DFT results

When CaYGaGe (calcium yttrium gallium germanide) in Amm2 is calculated with r2SCAN, the average QTAIM charge of Ca is 1.33 e, the average QTAIM charge of Y is 1.56 e, the average QTAIM charge of Ga is -1.20 e and the average QTAIM charge of Ge is -1.70 e.

When Mn(NH<sub>3</sub>)<sub>2</sub>Br<sub>2</sub> in C2/m is calculated with HSE06, the calculated smallest valence-to-conduction band separation at the same k-point is 4.73 eV.

We ran r2SCAN on intermetallic Y<sub>2</sub>Zn<sub>2</sub>Sn in Cmmm and found that its formation energy from the elements is -0.57 eV/atom.

When In2PdRu in P4/mmm, tetragonal is calculated with r2SCAN, the Im ε<sub>inter</sub> at ħω = 0.5 eV is 12, the Im ε<sub>inter</sub> at ħω = 0.75 eV is 11, the Im ε<sub>inter</sub> at ħω = 1 eV is 17, the Im ε<sub>inter</sub> at ħω = 1.25 eV is 24, the Im ε<sub>inter</sub> at ħω = 1.5 eV is 23 and the Im ε<sub>inter</sub> at ħω = 2 eV is 12.

When Hf<sub>6</sub>Ni<sub>2</sub>S (hafnium nickel sulfide) in C2/m is calculated with r2SCAN, the formation energy from the elements is -0.56 eV/atom.

When Zr2Pd2InSb in I-42d is calculated with r2SCAN, the ab-plane effective electron mass is 0.64 m0 and the effective mass of electrons along the crystallographic c axis is 0.59 m0.

When Y<sub>5</sub>O<sub>4</sub>(SeO<sub>3</sub>)<sub>2</sub>Cl<sub>3</sub> in C2/m is calculated with r2SCAN, the formation energy from the elements is -2.84 eV/atom.

When intermetallic ZrIrIn<sub>5</sub> in P4/mmm is calculated with r2SCAN, the R(450 nm) is 48 %, the R(550 nm) is 51 %, the R(633 nm) is 52 % and the R(650 nm) is 51 %.

When LaEr<sub>3</sub>S<sub>6</sub> (lanthanum erbium sulfide) in P2<sub>1</sub>/m is calculated with HSE06 (remark: 4f levels left out), the calculated smallest valence-to-conduction band separation at the same k-point is 1.81 eV.

When LiInThBr<sub>6</sub> (lithium indium thorium bromide) in P-31c is calculated with HSE06, the calculated band-gap energy is 3.55 eV.

We ran r2SCAN on LiGe (lithium germanide) in I4<sub>1</sub>/a and found that its V/N is 17.1 Å^3/atom. When LiGe (I41/a) is measured, the volume is 17.23 Å³/atom (293 K, diffraction).

When Pt3In2As in Cmcm is calculated with r2SCAN, the ρλ figure of merit along the worst transport axis is 17.5 ×10⁻¹⁶ Ω m².

We ran HSE06 on Cu<sub>2</sub>CoBr<sub>5</sub> (copper cobalt bromide) in Cm and found that its calculated smallest valence-to-conduction band separation at the same k-point is 0.34 eV.

When Ag8Ga2Al in C2/m is calculated with r2SCAN, the V/N is 16.8 Å^3/atom.

We ran r2SCAN+rVV10 shifted to the HSE06 gap on C<sub>17</sub>H<sub>16</sub>O<sub>3</sub>S in P-1 and found that its photon energy at which the direct absorption coefficient reaches 1 μm⁻¹ is 3.91 eV, its calculated onset energy in excess of the band gap E<sub>g</sub> is 0.04 eV, its photon energy at which the direct absorption coefficient reaches 10 μm⁻¹ is 4.37 eV, its direct contribution to the absorption coefficient at 589 nm is 0.00 per μm and its ideal solar cell efficiency for a 0.5 μm thick absorber with direct absorption only is 0.1 %.

We ran r2SCAN on Cr<sub>2</sub>ZnC (chromium zinc carbide) in P6<sub>3</sub>/mmc and found that its 400–700 nm absorption cross section per volume of a sphere in water in the small-particle limit is 13 μm²/μm³ and its 700–1350 nm absorption cross section per volume of a sphere in water in the small-particle limit is 4.4 μm²/μm³.